Calculations on olivine LiFePO₄ with BEEF-vdW yield a volume of 11 Å³ per atom. Experimentally, it has a volume of 10.41 Å³/atom (293 K, diffraction).